Computed values

* ZrFe6Ge6 (P6/mmm): DFT-LDA density of states within about 0.4 eV of the Fermi level 0.994 states/eV per atom, spin polarisation near the Fermi level -27.56 %, largest spin moment on one atom 1.751 μB; vs observed: ordered moment = 1.96 μB (for Fe, 2 K, powder neutron diffraction)
* Nb2WVO8 (C2/m), +0.8% biaxial strain in the (100) plane: DFT (PBE) (remark: not the ground state) density of states within about 0.4 eV of the Fermi level 0.557 states/eV per atom, spin polarisation near the Fermi level 11.12 %, largest spin moment on one atom 1.519 μB, energy relative to the unstrained cell 0.957 meV/atom, mean in-plane stress, positive in tension 1.627 GPa
* NbW3Te8 (Pmm2): DFT-LDA (remark: doubtful) density of states within about 0.4 eV of the Fermi level 0.314 states/eV per atom
* RuIr3O8 (Cmmm, no. 65): DFT (PBE) density of states within about 0.4 eV of the Fermi level 0.492 states/eV per atom
* PbGe5C2 (P3m1, no. 156), under an applied pressure of 1.5 GPa: revPBE density of states within about 0.4 eV of the Fermi level 0.184 states/eV per atom
* ZrNb5N6 (R32, no. 155): DFT (PBEsol) density of states within about 0.4 eV of the Fermi level 0.281 states/eV per atom
* ordered Zr0.5Ti0.5Mo2N3 (P-3m1, no. 164), (0001) plane strained biaxially by +2.25%: DFT-LDA density of states within about 0.4 eV of the Fermi level 0.399 states/eV per atom
* ordered PdTeSe0.5S0.5 (P3m1, no. 156), ordering with P3m1 symmetry, 50% of pairs unlike: DFT-LDA density of states within about 0.4 eV of the Fermi level 0.404 states/eV per atom
* Ti3Ru5RhAl3 (P4mm), +3% uniaxial strain along [100]: DFT (PBE) density of states within about 0.4 eV of the Fermi level 0.454 states/eV per atom, energy relative to the unstrained cell 10.58 meV/atom, uniaxial stress, positive in tension 8.046 GPa
* ZnNi2O4 (Imma, no. 74), uniaxially strained by -0.75% along [100]: DFT (PBEsol) density of states within about 0.4 eV of the Fermi level 0.585 states/eV per atom, largest spin moment on one atom 0.727 μB, energy relative to the unstrained cell 2.929 meV/atom, uniaxial stress, positive in tension -0.831 GPa, spin polarisation near the Fermi level 0.71 %
* In6GaTe6Se (R3m): DFT (PBEsol) density of states within about 0.4 eV of the Fermi level 0.402 states/eV per atom
* Ag2Sb8O21 (C2/m): DFT (r2SCAN) density of states within about 0.4 eV of the Fermi level 0.157 states/eV per atom
* Ta4NbMo3C4 (Pm): DFT (r2SCAN) density of states within about 0.4 eV of the Fermi level 0.386 states/eV per atom
* Ni2AuSn (Pm-3m, no. 221): DFT-LDA density of states within about 0.4 eV of the Fermi level 0.577 states/eV per atom
* La2Ru3Pt3B4 (P6/mmm), -1% biaxial strain in the (10-10) plane: DFT (PBEsol) density of states within about 0.4 eV of the Fermi level 0.458 states/eV per atom, energy relative to the unstrained cell 2.781 meV/atom, mean in-plane stress, positive in tension -3.357 GPa
* ordered W0.75Mo0.25TiSi2 (Pm, no. 6), +1.6% equibiaxial strain in (010), other strain components zero: DFT (PBEsol) density of states within about 0.4 eV of the Fermi level 0.650 states/eV per atom, energy relative to the unstrained cell 10.07 meV/atom, mean in-plane stress, positive in tension 6.716 GPa
* Ta4NbW3C4 (Pm, no. 6): r2SCAN+rVV10 density of states within about 0.4 eV of the Fermi level 0.351 states/eV per atom
* ordered CaMg1.75Zn0.25 (Amm2, no. 38), (001) plane strained biaxially by +1%: DFT-LDA density of states within about 0.4 eV of the Fermi level 0.657 states/eV per atom, mean in-plane stress, positive in tension 0.753 GPa
* Ti4Pt3NiSi8 (Pm, no. 6), uniaxially strained by +2% along [001]: DFT (PBEsol) density of states within about 0.4 eV of the Fermi level 0.595 states/eV per atom
* Ti5CoSb2 (I4/mcm, no. 140), (100) plane strained biaxially by +3%: r2SCAN+rVV10 density of states within about 0.4 eV of the Fermi level 1.217 states/eV per atom
* spinel mercury thiochromite, uniaxially strained by +1% along [001]: DFT (PBEsol) density of states within about 0.4 eV of the Fermi level 0.089 states/eV per atom, spin polarisation near the Fermi level 37.94 %, largest spin moment on one atom 2.860 μB, energy relative to the unstrained cell 0.340 meV/atom, uniaxial stress, positive in tension 0.622 GPa; vs observed: unstrained HgCr2S4 (Fd-3m): ordered moment = 2.71 μB (for Cr, 4.2 K)
* CuAl2-type chromium diantimonide, AFM, alternating (100) planes: DFT (PBEsol) density of states within about 0.4 eV of the Fermi level 0.800 states/eV per atom, largest spin moment on one atom 1.571 μB, energy relative to the ferromagnetic start 48.35 meV per Cr atom; vs observed: CrSb2 (marcasite/loellingite type, Pnnm): ordered moment = 1.94 μB (for Cr, 4 K, neutron diffraction)
* B2 MnAu, +3% equibiaxial strain in (111), other strain components zero: DFT (PBEsol) density of states within about 0.4 eV of the Fermi level 0.581 states/eV per atom, largest spin moment on one atom 3.922 μB; vs observed: unstrained MnAu (phase not stated): ordered moment = 4.6 μB (for Mn, neutron diffraction)
* NiCuIn (P3m1, no. 156): DFT (PBE) density of states within about 0.4 eV of the Fermi level 0.500 states/eV per atom